Computed values

Task: estimate the PBEsol result for cubic TaNbCo4 intermetallic in F-43m ([001] axis strained by +2%, remaining dimensions unchanged).
Answer: net magnetic moment μ 0.15 μB/atom

Task: estimate the vdW-DF-cx result for AuAg9InSn in Pm.
Answer: electronic density of states near the Fermi level (within about 0.4 eV) 0.290 states/eV per atom

Task: estimate the LDA result for hexagonal tungsten molybdenum telluride WMoTe4 in P-6m2 (remark: doubtful).
Answer: orientationally averaged effective hole mass (harmonic average) 0.438 mₑ

Q: What does SCAN give for trigonal ytterbium rhenium manganese antimonide YbReMnSb2 in P3m1 (-0.75% [0001] uniaxial strain) (remark: doubtful; 4f moments left out)?
A: The electronic density of states near the Fermi level (within about 0.2 eV) is 0.554 states/eV per atom, the spin polarization near the Fermi level is 44.85 % and the maximum site-projected spin moment is 3.330 μB.

Q: What does PET-OMAD-S (machine-learned potential) give for Cr3Si-type Nb3Si?
A: The ΔE_f is -0.41 eV atom⁻¹.

Q: What does optB88-vdW give for Ba2HfO4 in I4/mmm?
A: The elastic constant C33 is 194.3 GPa and the elastic constant C44 is 45.86 GPa.

Task: estimate the PBE result for hexagonal iron monotelluride in P63/mmc (remark: not the ground state).
Answer: ΔE_f 0.19 eV atom⁻¹

Task: estimate the r2SCAN+rVV10 result for B1 sodium fluoride (pressurized to 3 GPa).
Answer: volume per atom 11.3 Å3/atom
Experiment gives NaF (Fm-3m) at ambient pressure a volume of 12.44 Å³/atom (303 K, diffraction).

Task: estimate the PBEsol result for BaPbZr2O6 in P4/mmm (remark: doubtful).
Answer: ΔE_f -2.94 eV atom⁻¹

Task: estimate the PBEsol result for 4H-zinc(II) selenide (+3.6% (0001) biaxial strain) (remark: doubtful).
Answer: ε(0) 11.1
Experimentally, unstrained ZnSe (zincblende, F-43m) has a static permittivity of 9.2.

Q: What does PET-OMat-S (machine-learned potential) give for RhNi2AgAl4 in P4/mmm (remark: without LO-TO splitting)?
A: The top zone-centre optical mode is 328 cm^-1.

Task: estimate the HSE06 result for orthorhombic MgCd3S2Se2 in Amm2 (+2.4% (010) biaxial strain).
Answer: computed minimum vertical band gap 2.000 eV

Q: What does revPBE give for cubic SnSiO4 in F-43m?
A: The volume per atom is 23.7 Å3/atom.

Q: What does MACE-MPA-0+D3(BJ) (machine-learned potential) give for orthorhombic bismuth selenochloride in Pnma?
A: The volume per atom is 27.7 Å3/atom.

Task: estimate the r²SCAN result for rhombohedral LaYScAlO6 in R3 (+1.6% (10-10) biaxial strain).
Answer: computed minimum vertical band gap 5.114 eV

Task: estimate the MACE-MPA-0 (machine-learned potential) result for monoclinic lanthanum scandium aluminum oxide La2ScAlO6 in C2/m (+1.5% (100) biaxial strain).
Answer: volume per atom 12.5 Å3/atom

Q: What does PBE give for tetragonal diindium pentatelluride in I4/m?
A: The Debye temperature (elastic) is 135.7 K.

Task: estimate the HSE06 result for monoclinic copper lead oxide Cu2PbO2 in C2/c (ε_biax = -2.25% in the (010) plane, all other strains zero).
Answer: computed bandgap energy 1.48 eV
Experiment gives unstrained Cu2PbO2 (C2/c) a band gap of 1.7 eV (powder, optical measurement).

Q: What does PBEsol give for PtPdGeSi in Pm (-3% uniaxial strain along [100], other dimensions held)?
A: The electronic density of states near the Fermi level (within about 0.2 eV) is 0.245 states/eV per atom, the elastic strain energy is 11.85 meV/atom and the uniaxial stress σ (positive in tension) is -8.374 GPa.

Task: estimate the HSE06 result for zinc-blende ZrC in F-43m.
Answer: computed bandgap energy 0.90 eV

Q: What does r²SCAN give for CdHgZnTe3 in Imm2 (+1.5% biaxial strain in the (001) plane)?
A: The longest Te bond length in the first coordination shell is 2.842 angstrom and the out-of-plane strain normal to (001) is -1.934 %.

Q: What does PBE give for cubic tungsten mononitride in Fm-3m?
A: The volume per atom is 10.3 Å3/atom.
As measured, WN (P-6m2) has a volume of 10.23 Å³/atom (diffraction).

Task: estimate the PET-OMat-S (machine-learned potential) result for Pd2Ni2GeSi3 in Pm (-1.5% biaxial strain in the (001) plane).
Answer: volume per atom 13.9 Å3/atom

Task: estimate the PBE result for La6Ni6P17 in I-43m.
Answer: cell parameter a 10.19 angstrom
Measurements on La6Ni6P17 (I-43m) find a = 10.174 Å (295 K, powder X-ray diffraction).

Q: What does LDA give for Mn2Fe5PtB4 in Pm?
A: The electronic density of states near the Fermi level (within about 0.4 eV) is 1.022 states/eV per atom, the spin polarization near the Fermi level is 3.87 % and the maximum site-projected spin moment is 1.515 μB.

Q: What does LAK give for orthorhombic ruthenium iridium oxide RuIrO4 in Cmmm (remark: doubtful: it includes the strain energy of another functional's geometry)?
A: The ΔE_f is -1.22 eV atom⁻¹.

Task: estimate the PBE result for cubic barium metal in Im-3m.
Answer: K_0 9 GPa
In experiments on Ba (Im-3m), the bulk modulus is 9.3 GPa (quoted experiment).

Q: What does HSE06@PBE give for rhombohedral lithium cadmium zinc phosphide Li2CdZnP2 in R3m?
A: The computed minimum vertical band gap is 1.830 eV.

Q: What does RPBE give for a sheet of FeBr2 (+3% biaxial strain in its plane)?
A: The net magnetic moment μ is 1.33 μB/atom.

Task: estimate the TPSS result for trigonal HfWS3Se in P3m1.
Answer: D(E_F) 0.252 states/eV per atom

Task: estimate the SevenNet-l3i5 (machine-learned potential) result for tetragonal cerium barium niobium oxide CeBa2NbO6 in P4/mmm (remark: without LO-TO splitting).
Answer: top zone-centre optical mode 587 cm^-1

Task: estimate the LDA result for wurtzite CdSe in P63mc (+3% uniaxial strain along [11-20], other dimensions held) (remark: doubtful).
Answer: elastic strain energy 5.370 meV/atom